Crystal  Symmetry  System  Theory  Remark  Result  experimental value
Sc₂Si₄O₁₁  P-1  +0.8% [100] uniaxial strain  r2SCAN+rVV10  doubtful  hole eff. mass (directional harmonic avg.) 5.655 m0  -
Co₂Nb  P6₃/mmc  -  DFT-HSE06  doubtful  cell volume per atom 13.5 Å³/atom  Co2Nb (Fd-3m): volume 12.95 Å³/atom (diffraction)
Hg₂SeTe  P-4m2  P-4m2 atomic arrangement with 33% mixed pairs  MACE-MPA-0 (machine-learned potential)  -  cell volume per atom 34.0 Å³/atom  -
CuAlTe2  I-42d  -  PBEsol+D3  -  hole eff. mass (directional harmonic avg.) 0.252 m0  -
SnPtSSe3  Pm  -  BEEF-vdW  -  computed E_g^dir 1.108 eV  -
hexagonal close-packed ruthenium  -  +1.6% (0001) biaxial strain, out-of-plane dimension fixed  CHGNet 0.3.0 (machine-learned potential)  without LO-TO splitting  highest Γ-point phonon frequency 127 cm-1  -
Al₂Ga₂NSb₃  C2  -  MACE-MPA-0 (machine-learned potential)  without LO-TO splitting  highest Γ-point phonon frequency 515 cm-1  -
Sn₂AgNi₃Sb  Cm  at 8 GPa  WC  -  computed E_g 0.00 eV  -
UBa₂P₂O₁₀  C2/m  -  LDA+U  doubtful  electron effective mass 7.28 m0  -
GaNbTiHf  P4mm  -  DFT-PBEsol  -  formation energy from the elements -0.28 eV/atom  -
C₄H₁₀Se  P1  -  DFT-r2SCAN  -  hole eff. mass (directional harmonic avg.) 3.871 m0  -
Al₃GaP₂As₂  Cmm2  -  BEEF-vdW  -  computed E_g 1.37 eV  -
ZnCa₂O₃  Immm  -  DFT-HSE06  -  computed E_g^dir 4.667 eV; G_VRH 45.33 GPa; isotropic Young's modulus in the Voigt–Reuss–Hill (VRH) scheme 121.8 GPa; Hill-averaged Poisson ratio 0.343; speed of sound (longitudinal, polycrystalline) 6.629 km s⁻¹; polycrystalline shear wave velocity 3.239 km s⁻¹  -
Na₄AgCl₅  Immm  -  DFT-r2SCAN  -  incompressibility 31 GPa  -
C₂I₄O₂Pt₂  C2/c  -  rev-vdW-DF2  doubtful  hole eff. mass (directional harmonic avg.) 2.148 m0  -
HfGeSeTe₃  Cmc2₁  at 4 GPa  r2SCAN+D3(BJ)  -  longest Hf bond length in the first coordination shell 2.954 Å; volume change -10.60 %  -